Computed values

defect chalcopyrite Ga2HgS4 in I-4 (geometry optimized with r2SCAN) was studied in evGW0, where its theoretical band gap equals 3.14 eV. Experimentally, it has a band gap of 2.84 eV (single crystal, photoelectric measurements). Within QSGW with the vertex, triclinic KSbSe2 in P-1 (using the r2SCAN-rVV10 relaxed structure) is found to have a theoretical band gap of 2.59 eV. Within DD-r²SCANH with spin-orbit coupling, monoclinic Br2LaS2Sb in P2_1/c (using the r2SCAN-rVV10 relaxed structure) is found to have a theoretical band gap of 3.42 eV. demicheleite-(Cl) (BiSCl) in Pnma (on the r2SCAN+rVV10 structure) was studied in G₀W₀@r²SCAN, where its theoretical band gap equals 2.87 eV. In experiments on it, the band gap is 1.89 eV (experimental value quoted from Springer Materials). Sr-åkermanite (MgO7Si2Sr2) in P-42_1m was studied in HSEsol, where its theoretical band gap equals 6.30 eV. Measurements on it find an optical gap of 7.29 eV (powder, 10 K, host exciton peak in synchrotron VUV excitation spectrum). Within PBEsol, Ca4PrO(BO3)3 in Cm (remark: 4f levels left out) is found to have a theoretical band gap of 4.35 eV. α-B3BiO6 in C2 was studied in r²SCAN0, where its theoretical band gap equals 6.45 eV. Measurements on B3BiO6 (C2) find a band gap of 4.55 eV (single crystal). Within r²SCANh, tetragonal InPS4 in I-4 is found to have a theoretical band gap of 3.56 eV. Measurements on InPS4 (I-4) find a band gap of 3.44 eV. Within G₀W₀@r²SCAN, plus r²SCAN's shift by spin-orbit coupling, orthorhombic GeSe (using the r2SCAN-rVV10 relaxed structure) is found to have a theoretical band gap of 1.51 eV. When it is measured, the band gap is 1.16 eV (orthorhombic). Within r²SCAN+D3, brannerite-type MgV2O6 in C2/m is found to have a theoretical band gap of 2.94 eV. cubic Y2O3 in Ia-3 was studied in HSE06, where its theoretical band gap equals 5.67 eV. When Y2O3 (Ia-3) is measured, the band gap is 5.6 eV (cubic). Within LDA, T′-phase CuNd2O4 (remark: 4f levels left out) is found to have a theoretical band gap of 0.00 eV. Within vdW-DF2, monoclinic sodium cadmium tin sulfide Na2CdSnS4 in C2 is found to have a theoretical band gap of 1.53 eV. chalcopyrite LiInTe2 in I-42d (on the r2SCAN+rVV10 structure) was studied in G₀W₀@r²SCAN, where its theoretical band gap equals 2.75 eV. As measured, LiInTe2 (I-42d) has a band gap of 1.5 eV (tetragonal, direct). Within HSE06+D3, Rb2TeI6 in Fm-3m is found to have a theoretical band gap of 1.62 eV. Experiment gives Rb2TeI6 (P4/mnc) an optical gap of 1.46 eV (300 K, diffuse reflectance). Within an optimally tuned hybrid with spin-orbit coupling, wurtzite-derived N3PZn2 (geometry optimized with r2SCAN) is found to have a theoretical band gap of 4.66 eV. Experiment gives it a band gap of 4.2 eV (powder, N K-edge X-ray emission and absorption spectroscopy). Within G₀W₀@r²SCAN, zinc-blende BP (geometry optimized with r2SCAN) is found to have a theoretical band gap of 2.19 eV. When it is measured, the band gap is 2.0 eV (300 K). Within HSE06, B1 BaS is found to have a theoretical band gap of 3.12 eV. Experimentally, it has a band gap of 3.8 eV (rock salt, indirect). perovskite F3KNi in Pm-3m was studied in r²SCANh, where its theoretical band gap equals 5.28 eV. In experiments on it, the band gap is 6.2 eV (cubic perovskite, approximate value). Tl2O3 in Ia-3 was studied in optB86b-vdW, where its theoretical band gap equals 0.00 eV. When Tl2O3 (Ia-3) is measured, the band gap is 1.6 eV (avicennite). α-Al2O3 in R-3c was studied in HSE06+D3, where its theoretical band gap equals 8.43 eV. Experiment gives it a band gap of 9.0 eV. orthoferrite FeO3Tb was studied in PBEsol (remark: 4f levels left out), where its theoretical band gap equals 0.35 eV. Within HLE17, monoclinic I6Pb5S2 in C2/m (using the r2SCAN-rVV10 relaxed structure) is found to have a theoretical band gap of 2.44 eV. Experiment gives it a band gap of 1.73 eV (diffuse reflectance). monoclinic lead oxide Pb2O3 in P2_1/c (geometry optimized with r2SCAN) was studied in r²SCANh, where its theoretical band gap equals 1.98 eV. monoclinic gold selenide AuSe in C2/m was studied in HSE06, where its theoretical band gap equals 0.98 eV. As measured, it has a band gap of 0.7 eV (β, bulk). Within HSE06, CuSiO3·H2O dioptase is found to have a theoretical band gap of 4.31 eV. Experiment gives it a band gap of 3.8 eV (rhombohedral dioptase, hexahydrate, powder, 300 K, UV-VIS reflectance). LiGaO2 in Pna21 was studied in LAK, where its theoretical band gap equals 4.01 eV. In the lab, it shows a band gap of 5.6 eV (orthorhombic). Within CAM-B3LYP, rutile MnF2 in P42/mnm (on the r2SCAN+U structure) is found to have a theoretical band gap of 7.93 eV. As measured, it has a band gap of 9.0 eV (rutile). Within r²SCAN0, tremolite Ca2H2Mg5O24Si8 is found to have a theoretical band gap of 8.15 eV. monoclinic Bi3FeMo2O12 was studied in r²SCAN0, where its theoretical band gap equals 4.78 eV. beta-Mg2Si was studied in r²SCAN+D3, where its theoretical band gap equals 0.42 eV. Measurements on it find a band gap of 0.78 eV (optical indirect gap). Within rev-vdW-DF2, sulvanite Cu3S4V is found to have a theoretical band gap of 1.03 eV. When it is measured, the optical gap is 1.3 eV (at an unstated temperature, by infrared absorption).